compound & space group & system & functional & remark & result & measured \\
\hline
HfSb2 & P4/nmm & - & DFT (PBEsol) & - & density of states within about 0.2 eV of the Fermi level 0.378 states/eV per atom & - \\
Zn$_{2}$GaPN$_{4}$ & #82 & +3% biaxial strain parallel to (001) & DFT (r2SCAN) & - & lowest optical phonon at the zone centre (negative if imaginary) 170.6 cm⁻¹ & - \\
Sc$_{2}$InAlN$_{4}$ & #166 & - & DFT (PBEsol) & - & formation energy -1.3 eV per atom & - \\
nickel monophosphide & #63 & - & hybrid DFT (HSE06) & - & calculated band gap 0.0 eV & - \\
HgGaAlSeTe$_{3}$ & #1 & - & DFT (r2SCAN) & - & formation energy -0.5 eV per atom & - \\
ZnSnPAs & #24 & - & PET-MAD-S 1.6+D3(BJ) (machine-learned potential) & - & shear modulus (Hill average) 36.13 GPa; Young's modulus (Hill average) 91.26 GPa; highest zone-centre vibration of the computed cell 327.1 cm⁻¹; Poisson's ratio (Hill average) 0.263; longitudinal speed of sound in a polycrystal 4.687 km/s; transverse speed of sound in a polycrystal 2.658 km/s & - \\
Pb$_{3}$ZnSeTe$_{3}$ & #38 & - & DFT (r2SCAN) & without LO-TO splitting & highest zone-center phonon 150 cm⁻¹ & - \\
La$_{2}$InCuSi$_{2}$ & #187 & constrained to the La$_{2}$AgCuSi$_{2}$ lattice & SCAN & - & density of states within about 0.2 eV of the Fermi level 0.659 states/eV per atom & - \\
Sr$_{4}$BaS$_{5}$ & #139 & - & evGW@r²SCAN & - & calculated smallest direct gap 4.263 eV & - \\
Ag$_{5}$Se & #189 & - & DFT (r2SCAN) & - & density of states within about 0.2 eV of the Fermi level 0.190 states/eV per atom; Drude plasma energy (mean over directions) 3.873 eV; Drude plasma energy (in the basal plane) 3.366 eV; Drude plasma energy (along c) 4.727 eV; resistivity times mean free path, ρλ (mean over directions) 25.89 10⁻¹⁶ Ω m²; resistivity times mean free path, ρλ (in the basal plane) 34.58 10⁻¹⁶ Ω m² & - \\
HfZrSn$_{2}$S$_{8}$ & #8 & - & rVV10 & - & bulk modulus 37 GPa & - \\
Zn$_{4}$S$_{3}$Se & #115 & under 4 GPa & DFT (r2SCAN) & - & volume 19 Å³ per atom & - \\
TiVSn$_{2}$O$_{8}$ & #71 & - & DFT (r2SCAN) & doubtful & electron effective mass 4.31 electron masses & - \\
Ge$_{2}$PtSe$_{2}$S$_{4}$ & #8 & - & DFT (LDA) & - & electron effective mass 0.45 electron masses & - \\
Sc$_{2}$VC$_{2}$ & #15 & - & r²SCAN+SOC & - & formation energy -0.7 eV per atom & - \\
chalcopyrite CuAlS2 & I-42d & - & DFT (r2SCAN) & - & static dielectric constant 8 & static permittivity 7.78 (average over crystal directions) \\
BaAuInGe$_{2}$ & #119 & - & BLYP & doubtful: it includes the strain energy of another functional's geometry & formation energy -0.3 eV per atom & - \\
B2 nickel monoaluminide & - & - & DFT (PBEsol) & without LO-TO splitting & highest zone-center phonon 303 cm⁻¹ & - \\
ZnY$_{2}$GeO$_{6}$ & #148 & - & BLYP & - & calculated band gap 3.0 eV & - \\
InAl2N3 & Imm2 & +1% biaxial strain in the (010) plane, other dimensions held & HSEsol & - & calculated band gap 2.8 eV & - \\
SnGeSiN$_{4}$ & #74 & - & DFT (r2SCAN) & - & lattice constant a 5.894 Å; lattice constant b 5.922 Å; lattice constant c 8.330 Å; density 6.292 g/cm³; mean distance to the nearest neighbour 1.883 Å & - \\
orthorhombic tridymite (silica) & #20 & -1% biaxial strain parallel to (001) & DFT (r2SCAN) & - & lowest optical phonon at the zone centre (negative if imaginary) 53.83 cm⁻¹ & - \\
gamma-magnesium orthosilicate & - & +3% biaxial strain parallel to (110) & r²SCAN+D4 & - & volume 10 Å³ per atom & unstrained Mg2SiO4 (Fd-3m): volume 9.36 Å³/atom (diffraction) \\
zinc metagermanate & #38 & under uniaxial strain of +1.6% in the [010] direction & hybrid DFT (HSE06) & - & calculated smallest direct gap 3.359 eV & - \\